DFT results

compound & space group & system & functional & remark & result & measured \\
\hline
cubic OScZr3 & #221 & - & DFT (LDA) & - & formation energy -1.31 eV per atom & - \\
tetragonal AgAlZn2 & #119 & - & r2SCAN+SOC & - & volume 15.4 Å³ per atom & - \\
orthorhombic HfO8Si2Sn & #65 & - & PET-OMAD-S (machine-learned potential) & - & bulk modulus 244 GPa & - \\
trigonal Lu5O9Y & #156 & - & DFT-r2SCAN & - & volume 12.8 Å³ per atom & - \\
rhombohedral Li3NbS3Te & #160 & -1% isotropic strain within the (0001) plane & PET-OMat-S (machine-learned potential) & - & energy relative to the unstrained cell 0.281 meV/atom; mean in-plane stress, positive in tension -0.149 GPa & - \\
trigonal ScYZr & #156 & - & DFT (LDA) & - & volume 24.1 Å³ per atom & - \\
trigonal AgAlS2 & #156 & under biaxial strain of +1.5% in the (11-20) plane, other dimensions fixed & DFT-PBEsol & - & theoretical smallest direct gap 1.700 eV & unstrained AgAlS2 (I-42d): band gap 3.13 eV (single crystal, room-temperature gap) \\
orthorhombic SSe3Sn4 & #47 & using the Pb4SSe3 cell parameters & DFT-r2SCAN & without LO-TO splitting & highest zone-center phonon 155 cm⁻¹ & - \\
monoclinic HfN2Y2 & #12 & - & HSE06+D3(BJ) & - & theoretical band gap 0.00 eV & - \\
hexagonal BaCCaF2O3 & #194 & - & DFT-PBEsol & - & electron effective mass 1.06 electron masses & - \\
β-Sn & I41/amd & +1% uniaxial strain along [001] & DFT-HSE06 & - & volume 27.5 Å³ per atom & unstrained Sn (I41/amd): volume 27.05 Å³/atom (diffraction) \\
orthorhombic HV2 & #21 & - & PET-OMAD-S (machine-learned potential) & - & volume 9.5 Å³ per atom & - \\
rhombohedral CoHfNiSi3 & #160 & +1% isotropic strain within the (0001) plane & PET-OMAD-S (machine-learned potential) & - & volume 14.4 Å³ per atom & - \\
monoclinic Al2As3In6P5 & #8 & - & PET-OMat-S (machine-learned potential) & - & volume 26.0 Å³ per atom & - \\
epsilon-Ag3Sn & - & -1.5% [010] uniaxial strain & DFT-HSE06 & - & volume 19.0 Å³ per atom & unstrained Ag3Sn (Pmmn): volume 18.49 Å³/atom (diffraction) \\
tetragonal MgMn2Sc3 & #123 & - & PET-OMat-S (machine-learned potential) & - & formation energy 0.00 eV per atom & - \\
AgInSiSe4 & I-4 & - & RS-DDH & - & theoretical smallest direct gap 2.317 eV & - \\
Ba2MgB2O6 & R-3m & - & HISS & - & theoretical smallest direct gap 7.609 eV & - \\
rhombohedral RbTe2Y & #160 & - & optB88-vdW & doubtful & hole mass (harmonic mean over directions) 0.430 m_e & - \\
orthorhombic MnO & #36 & - & B3PW91 & - & magnetic moment 0.00 μB per atom & - \\
monoclinic ClS2ScSr & #12 & - & DFT-PBEsol & - & lowest optical phonon at the zone centre (negative if imaginary) -53.60 cm⁻¹; mean electronic relative permittivity 5.048; long-wavelength refractive index (mean over directions) 2.247 & - \\
TiV2MoSe6 & R3 & - & DFT-r2SCAN & doubtful & density of states within about 0.2 eV of the Fermi level 0.510 states/eV per atom; spin polarisation near the Fermi level 67.43 %; largest spin moment on one atom 2.119 μB & - \\
La3CoSn & Pm-3m & +0.8% biaxial strain in the (111) plane & DFT-PBEsol & - & density of states within about 0.2 eV of the Fermi level 0.768 states/eV per atom; energy relative to the unstrained cell 1.210 meV/atom; mean in-plane stress, positive in tension 0.859 GPa & - \\
rhombohedral Al3Bi2GaP2 & #160 & -0.75% isotropic strain within the (0001) plane & PBEsol+D3(BJ) & - & energy relative to the unstrained cell 1.130 meV/atom; mean in-plane stress, positive in tension -0.965 GPa & - \\